Computed values

formula  symmetry  theory  result  expt.
CoHf₂O₅  Cmc2₁  PET-OMat, harmonic, on a structure that the potential relaxed and DFT didn't  MLIP-predicted lowest ω_opt(Γ) (< 0 if imaginary) 24 1/cm; ω_max(Γ) (MLIP, no LO-TO splitting) 769 1/cm; minimum phonon frequency over cell-doubling q-points with a machine-learned interatomic potential (negative values denote imaginary frequencies) 11 1/cm; frequency of the most unstable phonon mode with a machine-learned interatomic potential (negative, or 0 if all modes are stable) 0 1/cm; highest phonon frequency from a machine-learned interatomic potential 769 1/cm; first moment of the normalised phonon DOS from a machine-learned potential 342 1/cm  -
SrTi₃Ag₅  Cmcm  PET-MAD, harmonic, on a structure that the potential relaxed and DFT didn't  MLIP-predicted lowest ω_opt(Γ) (< 0 if imaginary) 15 1/cm; ω_max(Γ) (MLIP, no LO-TO splitting) 301 1/cm; minimum phonon frequency over cell-doubling q-points with a machine-learned interatomic potential (negative values denote imaginary frequencies) 6 1/cm; frequency of the most unstable phonon mode with a machine-learned interatomic potential (negative, or 0 if all modes are stable) 0 1/cm; highest phonon frequency from a machine-learned interatomic potential 301 1/cm; first moment of the normalised phonon DOS from a machine-learned potential 136 1/cm  -
La2MgNiO5  P21/m  PET-OMat, harmonic, on a structure that the potential relaxed and DFT didn't  MLIP-predicted lowest ω_opt(Γ) (< 0 if imaginary) 24 1/cm; ω_max(Γ) (MLIP, no LO-TO splitting) 581 1/cm; minimum phonon frequency over cell-doubling q-points with a machine-learned interatomic potential (negative values denote imaginary frequencies) 5 1/cm; highest phonon frequency from a machine-learned interatomic potential 615 1/cm  -
TiSi₃  Imma  PET-MAD, harmonic, on a structure that the potential relaxed and DFT didn't  MLIP-predicted lowest ω_opt(Γ) (< 0 if imaginary) 12 1/cm; ω_max(Γ) (MLIP, no LO-TO splitting) 564 1/cm; minimum phonon frequency over cell-doubling q-points with a machine-learned interatomic potential (negative values denote imaginary frequencies) 5 1/cm; frequency of the most unstable phonon mode with a machine-learned interatomic potential (negative, or 0 if all modes are stable) 0 1/cm; highest phonon frequency from a machine-learned interatomic potential 564 1/cm; first moment of the normalised phonon DOS from a machine-learned potential 294 1/cm  -
Sc₄AlN₅  I4/m  PET-MAD, harmonic, on a structure that the potential relaxed and DFT didn't  MLIP-predicted lowest ω_opt(Γ) (< 0 if imaginary) 80 1/cm; ω_max(Γ) (MLIP, no LO-TO splitting) 607 1/cm; minimum phonon frequency over cell-doubling q-points with a machine-learned interatomic potential (negative values denote imaginary frequencies) 76 1/cm; frequency of the most unstable phonon mode with a machine-learned interatomic potential (negative, or 0 if all modes are stable) 0 1/cm; highest phonon frequency from a machine-learned interatomic potential 723 1/cm; first moment of the normalised phonon DOS from a machine-learned potential 387 1/cm  -
MgTa₂N₄  P4₁22  PET-MAD, harmonic, on a structure that the potential relaxed and DFT didn't  MLIP-predicted lowest ω_opt(Γ) (< 0 if imaginary) 81 1/cm; ω_max(Γ) (MLIP, no LO-TO splitting) 928 1/cm; minimum phonon frequency over cell-doubling q-points with a machine-learned interatomic potential (negative values denote imaginary frequencies) 65 1/cm; frequency of the most unstable phonon mode with a machine-learned interatomic potential (negative, or 0 if all modes are stable) 0 1/cm; highest phonon frequency from a machine-learned interatomic potential 935 1/cm; first moment of the normalised phonon DOS from a machine-learned potential 392 1/cm  -
Ag2SrSe2  I41/amd  a learned potential, harmonic, on a structure that the potential relaxed and DFT didn't  MLIP-predicted lowest ω_opt(Γ) (< 0 if imaginary) -5 1/cm; ω_max(Γ) (MLIP, no LO-TO splitting) 251 1/cm; minimum phonon frequency over cell-doubling q-points with a machine-learned interatomic potential (negative values denote imaginary frequencies) -6 1/cm; highest phonon frequency from a machine-learned interatomic potential 268 1/cm  -
BaTiO  Cmcm  PET-OMat, harmonic, on a structure that the potential relaxed and DFT didn't  MLIP-predicted lowest ω_opt(Γ) (< 0 if imaginary) -198 1/cm; ω_max(Γ) (MLIP, no LO-TO splitting) 540 1/cm; minimum phonon frequency over cell-doubling q-points with a machine-learned interatomic potential (negative values denote imaginary frequencies) -198 1/cm; frequency of the most unstable phonon mode with a machine-learned interatomic potential (negative, or 0 if all modes are stable) -198 1/cm; highest phonon frequency from a machine-learned interatomic potential 584 1/cm  -
Nb8Si  C2/m  PET-MAD, harmonic, on a structure that the potential relaxed and DFT didn't  MLIP-predicted lowest ω_opt(Γ) (< 0 if imaginary) 30 1/cm; ω_max(Γ) (MLIP, no LO-TO splitting) 384 1/cm; minimum phonon frequency over cell-doubling q-points with a machine-learned interatomic potential (negative values denote imaginary frequencies) 10 1/cm; frequency of the most unstable phonon mode with a machine-learned interatomic potential (negative, or 0 if all modes are stable) 0 1/cm; highest phonon frequency from a machine-learned interatomic potential 387 1/cm; first moment of the normalised phonon DOS from a machine-learned potential 171 1/cm  -
MgZnBeO₃  Cc  PET-MAD, harmonic, on a structure that the potential relaxed and DFT didn't  MLIP-predicted lowest ω_opt(Γ) (< 0 if imaginary) 96 1/cm; ω_max(Γ) (MLIP, no LO-TO splitting) 825 1/cm; minimum phonon frequency over cell-doubling q-points with a machine-learned interatomic potential (negative values denote imaginary frequencies) 72 1/cm; frequency of the most unstable phonon mode with a machine-learned interatomic potential (negative, or 0 if all modes are stable) 0 1/cm; highest phonon frequency from a machine-learned interatomic potential 874 1/cm; first moment of the normalised phonon DOS from a machine-learned potential 438 1/cm  -
Co₂GeTe₅  P2/m  PET-MAD, harmonic, on a structure that the potential relaxed and DFT didn't  MLIP-predicted lowest ω_opt(Γ) (< 0 if imaginary) 34 1/cm; ω_max(Γ) (MLIP, no LO-TO splitting) 270 1/cm; minimum phonon frequency over cell-doubling q-points with a machine-learned interatomic potential (negative values denote imaginary frequencies) -15 1/cm; frequency of the most unstable phonon mode with a machine-learned interatomic potential (negative, or 0 if all modes are stable) -15 1/cm; highest phonon frequency from a machine-learned interatomic potential 270 1/cm  -
ZrAs₂O₅  C2/c  PET-MAD, harmonic, on a structure that the potential relaxed and DFT didn't  MLIP-predicted lowest ω_opt(Γ) (< 0 if imaginary) -38 1/cm; ω_max(Γ) (MLIP, no LO-TO splitting) 794 1/cm; minimum phonon frequency over cell-doubling q-points with a machine-learned interatomic potential (negative values denote imaginary frequencies) -16 1/cm; frequency of the most unstable phonon mode with a machine-learned interatomic potential (negative, or 0 if all modes are stable) -38 1/cm; highest phonon frequency from a machine-learned interatomic potential 890 1/cm  -
Pt₃S₂  Pmmm  PET-MAD, harmonic, on a structure that the potential relaxed and DFT didn't  MLIP-predicted lowest ω_opt(Γ) (< 0 if imaginary) 4 1/cm; ω_max(Γ) (MLIP, no LO-TO splitting) 473 1/cm; minimum phonon frequency over cell-doubling q-points with a machine-learned interatomic potential (negative values denote imaginary frequencies) 2 1/cm; frequency of the most unstable phonon mode with a machine-learned interatomic potential (negative, or 0 if all modes are stable) 0 1/cm; highest phonon frequency from a machine-learned interatomic potential 473 1/cm; first moment of the normalised phonon DOS from a machine-learned potential 218 1/cm  -
Pr₂Cd₃Sb₄  Cmcm  a learned potential, harmonic, on a structure that the potential relaxed and DFT didn't  MLIP-predicted lowest ω_opt(Γ) (< 0 if imaginary) -21 1/cm; ω_max(Γ) (MLIP, no LO-TO splitting) 153 1/cm; minimum phonon frequency over cell-doubling q-points with a machine-learned interatomic potential (negative values denote imaginary frequencies) -17 1/cm; frequency of the most unstable phonon mode with a machine-learned interatomic potential (negative, or 0 if all modes are stable) -21 1/cm; highest phonon frequency from a machine-learned interatomic potential 153 1/cm  -
Ba2GaSe3  P21/m  PET-MAD, harmonic, on a structure that the potential relaxed and DFT didn't  MLIP-predicted lowest ω_opt(Γ) (< 0 if imaginary) 8 1/cm; ω_max(Γ) (MLIP, no LO-TO splitting) 310 1/cm; minimum phonon frequency over cell-doubling q-points with a machine-learned interatomic potential (negative values denote imaginary frequencies) 4 1/cm; frequency of the most unstable phonon mode with a machine-learned interatomic potential (negative, or 0 if all modes are stable) 0 1/cm; highest phonon frequency from a machine-learned interatomic potential 314 1/cm; first moment of the normalised phonon DOS from a machine-learned potential 113 1/cm  -
VWSi₂  Pm  PET-OMat, harmonic, on a structure that the potential relaxed and DFT didn't  MLIP-predicted lowest ω_opt(Γ) (< 0 if imaginary) 82 1/cm; ω_max(Γ) (MLIP, no LO-TO splitting) 521 1/cm; minimum phonon frequency over cell-doubling q-points with a machine-learned interatomic potential (negative values denote imaginary frequencies) 48 1/cm; frequency of the most unstable phonon mode with a machine-learned interatomic potential (negative, or 0 if all modes are stable) 0 1/cm; highest phonon frequency from a machine-learned interatomic potential 522 1/cm; first moment of the normalised phonon DOS from a machine-learned potential 255 1/cm  -
RuAu₃P₃  P1̄  PET-MAD, harmonic, on a structure that the potential relaxed and DFT didn't  MLIP-predicted lowest ω_opt(Γ) (< 0 if imaginary) 20 1/cm; ω_max(Γ) (MLIP, no LO-TO splitting) 468 1/cm; minimum phonon frequency over cell-doubling q-points with a machine-learned interatomic potential (negative values denote imaginary frequencies) 11 1/cm; frequency of the most unstable phonon mode with a machine-learned interatomic potential (negative, or 0 if all modes are stable) 0 1/cm; highest phonon frequency from a machine-learned interatomic potential 468 1/cm; first moment of the normalised phonon DOS from a machine-learned potential 193 1/cm  -
Ru₂WO₆  P321  PET-OMat, harmonic, on a structure that the potential relaxed and DFT didn't  MLIP-predicted lowest ω_opt(Γ) (< 0 if imaginary) 107 1/cm; ω_max(Γ) (MLIP, no LO-TO splitting) 751 1/cm; minimum phonon frequency over cell-doubling q-points with a machine-learned interatomic potential (negative values denote imaginary frequencies) 61 1/cm; frequency of the most unstable phonon mode with a machine-learned interatomic potential (negative, or 0 if all modes are stable) 0 1/cm; highest phonon frequency from a machine-learned interatomic potential 751 1/cm; first moment of the normalised phonon DOS from a machine-learned potential 387 1/cm  -
NiCo₃S₄  P3̄m1  PET-OMat, harmonic, on a structure that the potential relaxed and DFT didn't  MLIP-predicted lowest ω_opt(Γ) (< 0 if imaginary) 61 1/cm; ω_max(Γ) (MLIP, no LO-TO splitting) 433 1/cm; minimum phonon frequency over cell-doubling q-points with a machine-learned interatomic potential (negative values denote imaginary frequencies) 31 1/cm; frequency of the most unstable phonon mode with a machine-learned interatomic potential (negative, or 0 if all modes are stable) 0 1/cm; highest phonon frequency from a machine-learned interatomic potential 437 1/cm; first moment of the normalised phonon DOS from a machine-learned potential 256 1/cm  -
ScAl₄Bi₄  P2₁/m  a learned potential, harmonic, on a structure that the potential relaxed and DFT didn't  MLIP-predicted lowest ω_opt(Γ) (< 0 if imaginary) 3 1/cm; ω_max(Γ) (MLIP, no LO-TO splitting) 334 1/cm; minimum phonon frequency over cell-doubling q-points with a machine-learned interatomic potential (negative values denote imaginary frequencies) 2 1/cm; frequency of the most unstable phonon mode with a machine-learned interatomic potential (negative, or 0 if all modes are stable) 0 1/cm; highest phonon frequency from a machine-learned interatomic potential 341 1/cm; first moment of the normalised phonon DOS from a machine-learned potential 158 1/cm  -
PtAlCrSe₄  P2/m  PET-OMat, harmonic, on a structure that the potential relaxed and DFT didn't  MLIP-predicted lowest ω_opt(Γ) (< 0 if imaginary) -4 1/cm; ω_max(Γ) (MLIP, no LO-TO splitting) 384 1/cm; minimum phonon frequency over cell-doubling q-points with a machine-learned interatomic potential (negative values denote imaginary frequencies) -5 1/cm; highest phonon frequency from a machine-learned interatomic potential 399 1/cm  -
Cd₂BeO₃  Pca2₁  PET-MAD, harmonic, on a structure that the potential relaxed and DFT didn't  MLIP-predicted lowest ω_opt(Γ) (< 0 if imaginary) 26 1/cm; ω_max(Γ) (MLIP, no LO-TO splitting) 967 1/cm; minimum phonon frequency over cell-doubling q-points with a machine-learned interatomic potential (negative values denote imaginary frequencies) 13 1/cm; frequency of the most unstable phonon mode with a machine-learned interatomic potential (negative, or 0 if all modes are stable) 0 1/cm; highest phonon frequency from a machine-learned interatomic potential 995 1/cm; first moment of the normalised phonon DOS from a machine-learned potential 356 1/cm  -
Sr5P2O2  Pbam  PET-MAD, harmonic, on a structure that the potential relaxed and DFT didn't  MLIP-predicted lowest ω_opt(Γ) (< 0 if imaginary) 49 1/cm; ω_max(Γ) (MLIP, no LO-TO splitting) 391 1/cm; minimum phonon frequency over cell-doubling q-points with a machine-learned interatomic potential (negative values denote imaginary frequencies) 16 1/cm; frequency of the most unstable phonon mode with a machine-learned interatomic potential (negative, or 0 if all modes are stable) 0 1/cm; highest phonon frequency from a machine-learned interatomic potential 418 1/cm; first moment of the normalised phonon DOS from a machine-learned potential 181 1/cm  -
tellurium dioxide  P31m  a learned potential, harmonic, on a structure that the potential relaxed and DFT didn't  MLIP-predicted lowest ω_opt(Γ) (< 0 if imaginary) 88 1/cm; ω_max(Γ) (MLIP, no LO-TO splitting) 787 1/cm; minimum phonon frequency over cell-doubling q-points with a machine-learned interatomic potential (negative values denote imaginary frequencies) -83 1/cm; frequency of the most unstable phonon mode with a machine-learned interatomic potential (negative, or 0 if all modes are stable) -106 1/cm; highest phonon frequency from a machine-learned interatomic potential 811 1/cm  TeO2 (alpha-TeO2 tetragonal, P41212): highest zone-centre phonon = 784 cm⁻¹ (single crystal, polarized Raman)